First-principles data

AgCuGa2Se4 [I-4]
functional: B3LYP
bulk modulus K: 52 GPa

Al4Ta2Zr [I4/mmm], (101) slab, 8.4 Å film
functional: DFT-PBEsol
electronic DOS in a window of about ±0.2 eV centered on the Fermi energy: 0.737 states/eV per atom

HgMgTe3Zn [Cm]
functional: DFT-PBEsol
average volume per atom: 31.8 Å³ per atom

In4Al4Se7S [Pm]
functional: DFT-HSE06
remark: doubtful: it includes the strain energy of another functional's geometry
enthalpy of formation: -0.73 eV atom⁻¹

SiSn [Pmna], (100) slab, 8.3 Å film, hydrogen-capped
functional: DFT-PBEsol
EA: 3.80 eV

Cl3InK [R-3]
functional: SOGGA
mean high-frequency relative permittivity: 3.556
directionally averaged long-wavelength refractive index: 1.886

Sc4Se3Si [I4/mmm], neutral Si-on-Se antisite defect (SiSe) (site 2 of 2), 32-atom cell
functional: MS-PBEl
electronic DOS in a window of about ±0.4 eV centered on the Fermi energy: 0.328 states/eV per atom

SiN2 [Pa-3], (001) surface, 11.1 Å film
functional: WC
surface energy per unit area: 2.48 J/m²

Hf4Rh2Ti3Zr3 [R-3m]
functional: PET-OMAD-S (machine-learned potential)
enthalpy of formation: -0.23 eV atom⁻¹

LaYAuZn [P4mm], neutral Au interstitial, 32-atom cell
functional: DFT-PBEsol
electronic DOS in a window of about ±0.4 eV centered on the Fermi energy: 0.813 states/eV per atom

GeO3Zn [Pnma], Pt on the Zn site (PtZn), 1 in 8
functional: EV93
remark: doubtful
calculated largest energy gap near the Fermi level: 0.661 eV

Nb4InSiC2 [P-6m2], neutral Nb-on-In antisite, 32-atom cell, from the pure elements
functional: PET-OMat-S (machine-learned potential)
formation energy: 0.70 eV

Co7Ge6Ti4 [Im-3m], Au on the Co site (AuCo) (4-fold site), 1 in 14
functional: N12
electronic DOS in a window of about ±0.4 eV centered on the Fermi energy: 0.888 states/eV per atom

GeSb2Te4 [R3m], V substituting for Sb (site 2 of 2), 1 in 8
functional: DFT (LDA)
maximum site-projected spin moment: 2.054 Bohr magnetons

GeMn2Si3 [Amm2]
functional: MS0
remark: doubtful: it includes the strain energy of another functional's geometry
mixing energy relative to MnSi2 and MnGe2 in the I4/mmm structure: 25.91 meV/atom

FeGeNi2O6 [R3]
functional: DFT-r2SCAN
cell length a: 4.941 Å
c: 13.51 Å

L10 PtV
functional: DFT-r2SCAN
average volume per atom: 14.0 Å³ per atom
observed: volume 14.08 Å³/atom (diffraction)

CdHg2S3 [Cc]
functional: MACE-MPA-0+D3(BJ) (machine-learned potential)
θD from elastic constants: 159.6 K

Ga3AlP3Sb [R3m], (11-20) surface, 4.0 Å film
functional: DFT-PBEsol
EA: 3.76 eV

Al2BGa4P7 [R3m], neutral Ga vacancy (VGa) (site 3 of 4), 56-atom cell, from the pure elements
functional: SOGGA
remark: doubtful
formation energy: 3.91 eV

Li3Na3Ni2O6Zn [P31m]
functional: DFT-PBEsol
magnetic moment per atom: 0.27 μB/atom

Cs2BaI4 [C2/m], (001) surface, 9.3 Å film
functional: DFT-HSE06
EA: 1.71 eV

t-Se, Mo substitutional (MoSe), 1.85% Mo
functional: BEEF-vdW
calculated largest energy gap near the Fermi level: 0.508 eV
calculated electronic gap between occupied and empty levels: 0.508 eV
observed: undoped Se (P3121): band gap 1.8 eV (298 K)

Bi2O6Zn [P-31m], (11-20) slab, 10.9 Å film
functional: DFT-r2SCAN
EA: 7.12 eV